Q: What does r²SCAN, from the optical spectrum give for thorium monosulfide (space group Fm-3m, no. 225)?
A: The plasma energy of the free electrons is 5.83 eV.

Task: estimate the r2SCAN result for ZnInAsSe (space group Pmn21, no. 31).
Answer: formation energy -0.59 eV per atom

In the lab, Sr2MgSi2O7 (P-421m) shows an optical gap of 7.29 eV (powder, 10 K, host exciton peak in synchrotron VUV excitation spectrum).
Task: estimate the DD-RSH-CAM with spin-orbit coupling result for melilite-type strontium magnesium disilicate.
Answer: calculated band gap 8.72 eV

Task: estimate the r²SCAN+U result for Ba2MnTiO5 (space group Ima2).
Answer: calculated band gap 1.73 eV

Task: estimate the r2SCAN result for Ti3ON (space group R3c, no. 161).
Answer: ratio of the second-greatest to the greatest of the three principal plasma energies 0.92, share of sunlight that a flat surface absorbs 45 %, transmittance of daylight through a film 10 nm thick 25 %, plasmonic quality −ε1/ε2 at 633 nm 0.00, reflectance at 633 nm 48 % and contrast of the reflectance between polarisations at 633 nm 4 points

Task: estimate the r2SCAN result for Ca6ThO8 (space group Fm-3m, no. 225).
Answer: bulk modulus 94 GPa

Task: estimate the AMSET without the carriers' screening of phonons (r²SCAN's bands fitted to HSE06's, with spin-orbit coupling) result for ZnAlAsS (space group R3m, no. 160).
Answer: mobility of electrons at 600 K by AMSET 115 cm²/(V s), peak power factor with electrons at 600 K by AMSET 6.7 μW/(cm K²), Seebeck coefficient with 10¹⁹ electrons per cm³ at 600 K by AMSET -197 μV/K, peak figure of merit with electrons at 600 K for an assumed lattice 0.26, mobility of electrons at 600 K by AMSET along the second-best axis 114 cm²/(V s) and rate at which polar phonons scatter electrons in the pure crystal at 600 K 66.3 per ps

Q: What does PBEsol give for ScTaC (space group P-3m1, no. 164)?
A: The net magnetic moment is 0.00 μB per atom.

Q: What does r2SCAN give for Sr2Zr7O16 (space group R-3)?
A: The lattice thermal conductivity in r2SCAN at 300 K in the best direction is 6.72 W/(m K).

Q: What does r2SCAN give for Hf2Ta2C3 (space group C2/m, no. 12)?
A: The volume is 13.3 Å³ per atom.

Task: estimate the r²SCAN+rVV10 result for VS4I (space group P-1, no. 2).
Answer: volume 24.9 Å³ per atom

Q: What does r2SCAN give for Th2NiC2 (space group I4/mmm, no. 139)?
A: The bulk modulus is 138 GPa.

Q: What does r2SCAN give for ordered Ge0.5Si0.5O2 (100) (space group I-4, no. 82)?
A: The ionization potential is 8.60 eV.

Task: estimate the r²SCAN+rVV10 result for AgZn2InSe4 (space group Pmn21, no. 31).
Answer: shear modulus 20 GPa and Young's modulus 53 GPa

Task: estimate the PBEsol result for Ba3Au2Sn3 (space group Cmcm, no. 63).
Answer: volume 30.1 Å³ per atom

Task: estimate the an optimally tuned hybrid (PBE-based) result for ordered In0.75Al0.25Sb (space group P-43m, no. 215).
Answer: tuned share of exact exchange at short range 26.5 % and spread of the Wannier function that it's tuned on 4.38 Å²